Simulation summary

1. BaLa2Hg6 (space group No. 191): r²SCAN computed energy gap 0.00 eV
2. BaCo2O4 (space group No. 46): PBE+U computed energy gap 1.20 eV
3. CaThF6 (space group No. 174): PBE0 computed energy gap 10.10 eV
4. calcium silicon nitride (space group No. 92): HSE computed energy gap 4.36 eV [experiment: CaSiN2 (orthorhombic, Pbca): optical gap 4.16 eV (powder, diffuse reflection spectrum)]
5. SrMg4PbSb2 (space group No. 166): r²SCAN computed energy gap 0.59 eV
6. CaBe2Si2O7 (space group Pmn21): r²SCAN computed energy gap 5.97 eV
7. ScSbO4 (space group P21/c): GGA-PBE computed energy gap 2.06 eV
8. Tl2CoPdF6 (space group No. 123): r2SCAN+U computed energy gap 1.90 eV
9. CdSnF6 (space group No. 148): HSE computed energy gap 6.19 eV
10. CsAsO3 (space group No. 20): DD-r2SCANH with spin-orbit coupling computed energy gap 7.83 eV
11. Na2Ca3Sb4 (space group No. 14): HSE computed energy gap 1.04 eV
12. LiLu3O5 (space group C2): DD-r2SCANH with spin-orbit coupling computed energy gap 7.08 eV
13. CsRbSe (space group No. 62): HSE computed energy gap 2.95 eV
14. SmAgTe2 (space group No. 164): HSEsol (remark: 4f levels left out) computed energy gap 0.87 eV
15. Au7P10I (space group No. 162): GGA-PBE computed energy gap 0.46 eV
16. SrLaCoFeO6 (space group F-43m): r2SCAN+U computed energy gap 0.10 eV
17. calcium borohydride (space group No. 92): HSE computed energy gap 7.67 eV
18. LiCuGe (space group Pnma): r²SCAN computed energy gap 0.00 eV
19. TiV2O7 (space group P21/m): HSE computed energy gap 3.55 eV
20. AlP3O9 (space group P21/c): r2SCAN+rVV10 computed energy gap 6.81 eV
21. Ag4BaS3 (space group No. 123): HSE computed energy gap 0.99 eV
22. Mn4FeH (space group No. 139): r²SCAN computed energy gap 0.00 eV
23. La2MnO4 (space group I4/mmm): r²SCAN computed energy gap 0.00 eV
24. ZnNi4O8 (space group No. 12): r2SCAN+U computed energy gap 0.00 eV
25. CuTaS3 (space group Cmcm): r²SCAN computed energy gap 0.00 eV [experiment: CuTaS3 (Pnma): band gap 1.24 eV (photoluminescence)]
26. Cs2BiInF6 (space group C2/m): HSE computed energy gap 1.99 eV
27. CsRbCl2 (space group P4/mmm): DD-r2SCANH with spin-orbit coupling computed energy gap 8.57 eV
28. La2Al3I12Br3 (space group No. 167): HSE computed energy gap 3.93 eV
29. Na2Pd3S4 (space group No. 71): HSE computed energy gap 1.60 eV
30. Ca3PdBr4 (space group No. 164): HSE computed energy gap 1.00 eV
31. Mg2SiSe4 (space group Pmn21): HSEsol computed energy gap 3.62 eV
32. CaBe2F6 (space group No. 15): GGA-PBE computed energy gap 7.45 eV